Compound; Symmetry; Case; lab value; Theory; Remark; Result
B2NP; #122; (110) in-plane biaxial strain of +0.5%; -; GFN1-xTB (tight binding); -; volume 8.7 Å³/atom
wurtzite gallium nitride; -; uniaxially strained by -3% along [0001], zero transverse strain; unstrained GaN (hexagonal, P63mc): band gap 3.4 eV; GLLB-SC; -; theoretical band gap 3.41 eV
Li4HCl3; #221; -; -; DFT (PBEsol); -; "density 1.880 g/cm³; mean distance to the nearest neighbour 2.462 Å; lattice constant a 4.924 Å; mean distance from Cl to its 6 nearest neighbours 2.462 Å; mean distance from H to its 6 nearest neighbours 2.462 Å"
cubic magnesium germanide; -; at 4.5 GPa; Mg2Ge (Fm-3m) at ambient pressure: smallest direct gap 1.64 eV; DFT (PBE); doubtful: the gap is so narrow that the bands may be crossed or inverted; theoretical smallest direct gap 1.399 eV
ordered Ge0.25Si0.75; #115; applied [110]–[001] shear of +3%; -; hybrid DFT (HSE06); -; theoretical band gap 0.86 eV
ordered Mg0.5Zn0.5O; #160; +1.5% [11-20] uniaxial strain; -; PET-OMat-S (machine-learned potential); -; volume 12.4 Å³/atom
chalcopyrite silver indium sulfide; -; -; volume 24.16 Å³/atom (diffraction); DFT (PBEsol); -; volume 23.8 Å³/atom
RhIrAl2; #123; using the RhNiAl2 cell parameters; -; DFT (r2SCAN); -; "density of states within about 0.2 eV of the Fermi level 0.225 states/eV per atom; mean Fermi velocity 4.856 10⁵ m/s"